Computed values

| formula | symmetry | case | functional | remark | result | experiment |
|---|---|---|---|---|---|---|
| In2GaAlO6 | Cm | -1.2% uniaxial strain along [100] | GGA-PBE | - | maximum distance from In to its first-shell neighbors 2.364 angstrom; ⟨ε⊥⟩ 0.416 % | - |
| MoSi2-type OsAl2 | - | +1.6% biaxial strain in the (001) plane, other dimensions held | GGA-PBE | without LO-TO splitting | ω_max(Γ) 442 1/cm | - |
| half-Heusler DyNiSb | - | - | MACE-MPA-0 (machine-learned potential) | - | volume per atom 21 Å³ per atom | volume 20.92 Å³/atom (diffraction) |
| 2H-tungsten ditelluride | - | -0.75% uniaxial strain along [1-100] | HSE06@PBE | - | calculated Eg 1.2 eV | WTe2 (Pmn21): band gap 0.07 eV (nanostructure, 1 layer, micro-focus laser ARPES at 30-40 K) |